Task: estimate the DFT-HSE06 result for tetragonal ordered Ta$_{0.5}$Nb$_{0.5}$Mo$_3$ in No. 123 (remark: without LO-TO splitting).
Answer: highest Γ-point phonon frequency 272 cm-1

Experiment gives unstrained InSb (zinc blende, F-43m) a highest zone-centre phonon of 180 cm⁻¹ (Raman spectroscopy).
Q: What does SevenNet-0 (machine-learned potential) give for orthorhombic InSb (indium antimonide) in No. 63 (+2.4% (010) biaxial strain) (remark: doubtful; without LO-TO splitting)?
A: The highest Γ-point phonon frequency is 129 cm-1.

Task: estimate the DFT-PBEsol result for orthorhombic ordered CdSe$_{0.6}$Te$_{0.4}$ in No. 44 (+1.6% (010) biaxial strain) (remark: without LO-TO splitting).
Answer: highest Γ-point phonon frequency 185 cm-1

Task: estimate the DFT-r2SCAN result for Ta6Mn4CoPd in I4/mmm (remark: without LO-TO splitting).
Answer: highest Γ-point phonon frequency 293 cm-1

Task: estimate the DFT-PBEsol result for KLi2VO4 in I-42m (remark: without LO-TO splitting).
Answer: highest Γ-point phonon frequency 819 cm-1

Q: What does PET-OMAD-S (machine-learned potential) give for orthorhombic MoAlSi (molybdenum aluminum silicide) in No. 43 (remark: without LO-TO splitting)?
A: The highest Γ-point phonon frequency is 421 cm-1.

Task: estimate the DFT-PBEsol result for ScTaO4 in P21/c (remark: without LO-TO splitting).
Answer: highest Γ-point phonon frequency 851 cm-1

Task: estimate the DFT-HSE06 result for tetragonal TaTiSi (tantalum titanium silicide) in No. 139 (remark: without LO-TO splitting).
Answer: highest Γ-point phonon frequency 426 cm-1

Q: What does PET-OMat-S (machine-learned potential) give for orthorhombic intermetallic Hf$_2$Sn in No. 65 (+1% (100) biaxial strain) (remark: without LO-TO splitting)?
A: The highest Γ-point phonon frequency is 166 cm-1.

Task: estimate the PET-OMat-S (machine-learned potential) result for tetragonal YRuIrSi$_2$ (yttrium ruthenium iridium silicide) in No. 119 (remark: without LO-TO splitting).
Answer: highest Γ-point phonon frequency 445 cm-1

Task: estimate the DFT-r2SCAN result for tetragonal ordered Mg$_{0.5}$Cd$_{0.25}$Zn$_{0.25}$O in No. 115 (under uniaxial strain of +1% in the [001] direction) (remark: without LO-TO splitting).
Answer: highest Γ-point phonon frequency 632 cm-1

Q: What does PET-OMAD-S (machine-learned potential) give for In3Ga2AsSb4 in R3m (-0.75% uniaxial strain along [0001]) (remark: without LO-TO splitting)?
A: The highest Γ-point phonon frequency is 239 cm-1.

Task: estimate the DFT-r2SCAN result for cubic NbSnO$_4$ (niobium tin oxide) in No. 198 (remark: without LO-TO splitting).
Answer: highest Γ-point phonon frequency 905 cm-1

Q: What does MACE-MPA-0 (machine-learned potential) give for Sc3SeO2 in Immm (remark: without LO-TO splitting)?
A: The highest Γ-point phonon frequency is 350 cm-1.

Q: What does rVV10 give for rhombohedral BiSc$_3$Te$_6$ (bismuth scandium telluride) in No. 160 (remark: without LO-TO splitting)?
A: The highest Γ-point phonon frequency is 231 cm-1.

Task: estimate the DFT-r2SCAN result for tetragonal NiNbSrAs2 in #119 (remark: without LO-TO splitting).
Answer: highest Γ-point phonon frequency 280 cm-1